Computed values

HSE06 predicts that GaSc$_3$O$_6$ in R$\bar{3}$, No. 148 (at a pressure of 12 GPa) has a calculated smallest direct gap of 6.356 eV.
PBEsol predicts that ordered Ba$_{0.5}$Sr$_{0.5}$TiO$_3$ in Pmm2, No. 25 ((100) biaxial strain, ε = -0.5%) (remark: doubtful: the cells may differ in a second way, such as a distortion that only some of them made, so their differences needn't come from the stated change) has a calculated smallest direct gap of 2.280 eV. In experiments on Ba0.5Sr0.5TiO3 (alloy, Pm-3m), the smallest direct gap is 3.96 eV (film, optical transmittance).
HSE03 gives Sb2Se2Te in R-3m a calculated smallest direct gap of 0.429 eV.
r2SCANh predicts that Li$_3$VO$_4$ in Pmn2$_1$, No. 31 ((001) biaxial strain, ε = +1.5%) has a calculated smallest direct gap of 5.282 eV. In the lab, unstrained Li3VO4 (Pmn21) shows an optical gap of 3.87 eV (single crystal, UV-visible transmission edge).
PBEsol predicts that half-Heusler TaFeSb in F-43m has a calculated smallest direct gap of 1.545 eV.
vdW-DF-C09 gives TiSi6C7 in R3m (+0.75% uniaxial strain along [0001]) a calculated smallest direct gap of 1.377 eV.
LDA predicts that Zn2STe in P3m1 has a calculated smallest direct gap of 0.154 eV.
PBE predicts that MgMn2Se3 in Cmcm (+3% biaxial strain in the (001) plane) has a calculated smallest direct gap of 0.741 eV.
HSE06 predicts that NaLiLa2Hf4O12 in P1 has a calculated smallest direct gap of 5.543 eV.
PBE+D3(BJ) predicts that ordered MoS$_{1.25}$Se$_{0.75}$ in P3m1, No. 156 ((0001) biaxial strain, ε = +1%) has a calculated smallest direct gap of 0.666 eV.
r2SCAN0 predicts that alpha-PbO2-type SnO$_2$ has a calculated smallest direct gap of 3.746 eV. Experimentally, SnO2 (Pbcn) has a band gap of 3.74 eV (film, optical transmission).
HSE06@PBE gives ordered Hf$_{0.75}$Zr$_{0.25}$O$_2$ in P$\bar{4}$m2, No. 115 a calculated smallest direct gap of 6.345 eV.
HSE06@PBE gives Ga2Al3Sb5 in Imm2 (-1.5% biaxial strain in the (100) plane) a calculated smallest direct gap of 1.441 eV.
HSE06 predicts that LaYO$_3$ in P3m1, No. 156 has a calculated smallest direct gap of 5.997 eV.
PBE gives HfS$_2$ in P4$_2$/nmc, No. 137 a calculated smallest direct gap of 0.812 eV.
WC predicts that AgAl$_5$Se$_8$ in F$\bar{4}$3m, No. 216 ((001) biaxial strain, ε = -4.5%) has a calculated smallest direct gap of 0.984 eV.